Calculated properties

According to r2SCAN+rVV10, rock-salt sodium bromide has a B0 of 24 GPa. Measurements on NaBr (Fm-3m) find a bulk modulus of 19.9 GPa (NaCl structure, 298 K, adiabatic).
According to PBE+D3, hexagonal phosphorus(V) oxide (R3c, No. 161) has an atomic volume of 14.5 Å3/atom. As measured, it has a volume of 14.48 Å³/atom (diffraction).
At the PBE level, Ba2TbNbO6 (I4/m) shows an atomic volume of 15.5 Å3/atom. Experimentally, it has a volume of 15.19 Å³/atom (diffraction).
At the HSE06+D3 level, europium hexaboride (EuB6) (Pm-3m, No. 221) shows an isotropic shear modulus of 122 GPa, a tensile modulus (isotropic) of 293 GPa, a polycrystalline Poisson's ratio ν of 0.199, an elastic modulus C11 of 471 GPa, an elastic modulus C12 of 8.0 GPa and an elastic modulus C13 of 8.0 GPa. Measurements on it find a C11 of 415 GPa (single crystal, 200 K, ultrasonic) and a C12 of 42 GPa (single crystal, 200 K, ultrasonic).
At the PBE0 level, sodium metaborate (NaBO2) (R-3c, No. 167) shows a theoretical smallest direct band-gap energy Eg,dir of 6.67 eV.
According to HSEsol, tetragonal perovskite lead titanium oxide has a lattice constant a of 3.818 Å and a c of 4.343 Å. Experimentally, it has a = 3.902, c = 4.147 Å (tetragonal).
At the HSE06, corrected for spin-orbit coupling level, hexagonal Laves phase Os2Y shows an enthalpy of formation of -0.30 eV per atom. In the lab, it shows a formation enthalpy of -74.4 kJ/mol (powder, direct synthesis calorimetry at 1473 K).
At the QSGW with the vertex level, CsB3O5 (P212121) (on the r2SCAN structure) shows a theoretical smallest direct band-gap energy Eg,dir of 10.33 eV. As measured, it has an optical gap of 7.42 eV (absorption edge).
According to B3LYP, chalcopyrite AgFeSe2 (I-42d) has a theoretical smallest direct band-gap energy Eg,dir of 2.09 eV.
According to HSEsol, hexagonal Pd2Ge (P-62m) has an enthalpy of formation of -0.72 eV per atom.
According to SCAN, Mn7SiO12 (I41/acd, No. 142) has an enthalpy of formation of -2.23 eV per atom. Measurements on it find a formation enthalpy of -4260 kJ/mol (braunite, 298.15 K).
According to r2SCANh, Co3Al2Si3O12 (Ia-3d) has a theoretical smallest direct band-gap energy Eg,dir of 4.10 eV.